Calculated properties

Formula; Symmetry; Functional; Result; experiment
DyCo3B2; P6/mmm; r²SCAN; average volume per atom 10.7 Å3/atom; volume 11.13 Å³/atom (diffraction)
Ca2SbH; Cmcm; HSE06; computed band gap 1.49 eV; -